PdThOTe [P4/nmm, #129] was studied in HSE06, where its calculated band gap equals 0.00 eV.

Experimentally, Ti2O3 (R-3c) has a volume of 10.53 Å³/atom (diffraction). Ti2O3 [C2/c] was studied in r2SCAN+U, where its volume equals 10.8 Å³ per atom.

LaBiO2Te [I4mm] was studied in r2SCAN+rVV10 (remark: with spin-orbit coupling), where its energy above competing phases equals 72 meV/atom.

In₂(TeO₃)₃ [P6₃/m, #176] was studied in PBEsol, where its calculated least direct gap equals 3.67 eV.

Ru₇Nb₃O₂₀ [Cmmm, #65] was studied in r²SCAN, where its shear modulus equals 94 GPa and its Young's modulus equals 251 GPa.

Sc3Ti3N5 [Pmmm] was studied in r²SCAN, where its volume equals 11.3 Å³ per atom.

Within r2SCAN+rVV10, NiGe₂O₆ [P4₂/mnm, #136] is found to have a volume of 9.0 Å³ per atom.

Within r2SCANh, Cs₇CuSn₈I₈O₄₈ [P3, #143] is found to have a formation energy of -1.06 eV per atom.